Computed values

With PBEsol, we obtain for the TaNbAsP(100) surface (Imm2, No. 44) (film 5.0 angstroms in thickness) a surface energy per unit area of 2.71 J/m².
With PBEsol, we obtain for a slab model of the (100) surface of OsSb$_2$ (~9 Å thick, outermost Sb replaced by P) a density of states within about 0.2 eV of the Fermi energy of 0.548 states/eV per atom.
As measured, bulk GaSe (P63/mmc) has a smallest direct gap of 1.97 eV (powder, diffuse reflectance). With PBE0@PBE, we obtain for a sheet of β-GaSe (P63/mmc) (2 layers) a calculated minimum direct band gap of 2.999 eV.
With PBEsol, we obtain for a slab model of the (001) surface of Pd (~10 Å thick, outermost Pd replaced by Co) a magnetic moment per atom of 1.00 μ_B/atom.
Calculations on ZnCdSn$_2$O$_6$ (R3, No. 146) with r2SCAN (remark: doubtful: it includes the strain energy of another functional's geometry) yield an alloy formation enthalpy from the R$\bar{3}$ parent compounds CdSnO$_3$ and ZnSnO$_3$ of 9.918 meV per atom.
When HfSi (Pnma) is measured, the volume is 16.97 Å³/atom (diffraction). With PBE, we obtain for FeB-type HfSi a volume of 17.2 Å^3/atom.
With vdW-DF-C09, we obtain for a neutral Zn vacancy in wurtzite ZnO (simulation box of 36 atoms) (remark: doubtful: the moment doesn't fit the electron count, so bands are partly filled on this k-mesh) a net μ$_{spin}$ per cell of 1.824 Bohr magnetons and a largest local spin magnetic moment μ$_{spin}$ of 0.269 Bohr magnetons.
In experiments on InSe (layered, R3m), the electron affinity is 4.45 eV (few layers). Calculations on the InSe(001) surface (Pnnm, No. 58) (film 8.3 angstroms in thickness) with PBEsol+D3(BJ) yield an EA of 4.24 eV.